* InLiO [Cmmm], neutral V_{Li} center, under -0.8% of biaxial strain in the (110) plane (on the ordered crystal's own axes), 24-atom cell, from the pure elements: SevenNet-0 (machine-learned potential) E_form 2.21 eV
* WMoSe2Te2 [Pm]: PBE+D3(BJ) unit cell dimension a 5.849 angstrom, b lattice parameter 3.384 angstrom, c lattice constant 6.955 angstrom, mass density 8.627 g/cm^3, mean nearest-neighbor separation 2.591 angstrom, conventional unit-cell parameter β 104.3 degrees
* Al3VO6 [R-3]: GGA-PBEsol total magnetic moment per atom 0.20 μB/atom
* Au3In [Fmmm]: GGA-PBEsol density of states within about 0.4 eV of the Fermi energy 0.282 states/eV per atom
* lithium, (110) slab, about 10 Å thick: r2SCAN meta-GGA electron work function 3.33 eV
* rock-salt NaBr [Fm-3m], Te substituting for Br, 1 in 16: MACE-MPA-0 (machine-learned potential) substitution energy E_sub 2.91 eV
* Ba2ZrTiO6 [Amm2]: DFT-LDA calculated width of the largest electronic gap close to EF 2.700 eV, calculated energy of the lowest unoccupied state relative to the highest occupied state 2.700 eV; vs expt.: Ba2ZrTiO6 (alloy, Pm-3m): band gap 3.3 eV (diffuse reflectance)
* B3 aluminum phosphide(110), 5.8 Å film: WC CBM depth below vacuum 5.06 eV
* Li2Sr2CTe [Pmn21]: HSE06@PBE calculated band gap 1.18 eV
* HfNbO4(100) [Pmmn], 3.6 Å film: PW91 (remark: doubtful: it includes the strain energy of another functional's geometry) E_surf 0.71 J/m^2
* chalcopyrite silver aluminum telluride: GGA-PBE calculated band gap 1.04 eV; vs expt.: band gap 2.27 eV (chalcopyrite, direct)
* AuTl2 [I4/mcm], (101) surface, 6.7 Å film: GGA-PBEsol E_surf 0.45 J/m^2
* MgCuAs [P4/nmm], Be_{Cu} center, 1 in 8: DFT-LDA density of states within about 0.4 eV of the Fermi energy 0.146 states/eV per atom
* CdHgPI [Pmm2], neutral P_{I} center, 32-atom cell, from the pure elements: DFT-LDA (remark: doubtful: it includes the strain energy of another functional's geometry) E_form 3.30 eV
* TaPtS2Se2 [P-3m1]: GGA-PBE density of states within about 0.4 eV of the Fermi energy 0.307 states/eV per atom
* AlVC2 [R3m]: revPBE calculated width of the largest electronic gap close to EF 0.845 eV, calculated energy of the lowest unoccupied state relative to the highest occupied state 0.845 eV